Simulation summary

Within r2SCAN+D3, perovskite LaInO3 is found to have a volume of 13.9 Å³ per atom. Experimentally, it has a volume of 13.97 Å³/atom (295 K, diffraction).
SrIn2O4 in Pnma was studied in LDA, where its volume equals 12.8 Å³ per atom. Experimentally, SrIn2O4 (Pnma) has a volume of 13.10 Å³/atom (diffraction).
Cr3Si in Pm-3n was studied in B3LYP, where its volume equals 14.8 Å³ per atom. In experiments on Cr3Si (Pm-3n), the volume is 11.81 Å³/atom (diffraction).
YCd4O(BO3)3 in Cm, No. 8 was studied in LAK, where its volume equals 12.3 Å³ per atom. Measurements on it find a volume of 11.94 Å³/atom (293 K, diffraction).
Within PBE, BaZnF4 in Cmc21, No. 36 is found to have a volume of 15.7 Å³ per atom. Experiment gives BaZnF4 (Cmc21) a volume of 14.93 Å³/atom (290 K, diffraction).
Within HSEsol, L12 CoPt3 is found to have a volume of 14.2 Å³ per atom. In experiments on it, the volume is 14.06 Å³/atom (diffraction).
Within r2SCAN0, ZnSb2O6 in P42/mnm, No. 136 is found to have a volume of 11.0 Å³ per atom. In the lab, it shows a volume of 11.19 Å³/atom (diffraction).
Within LAK, alpha-MnS in Fm-3m, No. 225 is found to have a volume of 18.1 Å³ per atom. When it is measured, the volume is 17.82 Å³/atom (diffraction).
Within vdW-DF-cx, B2 YAg is found to have a volume of 23.1 Å³ per atom. When it is measured, the volume is 23.70 Å³/atom (diffraction).
Mg10Si3O14(OH)4 in Pnn2, No. 34 was studied in HSEsol, where its volume equals 8.7 Å³ per atom. As measured, it has a volume of 8.94 Å³/atom (diffraction).
Within rVV10, CsVO3 in Pbcm, No. 57 is found to have a volume of 19.1 Å³ per atom. Experiment gives it a volume of 19.11 Å³/atom (diffraction).
beta-K2CrO4 was studied in PBEsol, where its volume equals 16.5 Å³ per atom. Experimentally, it has a volume of 16.84 Å³/atom (diffraction).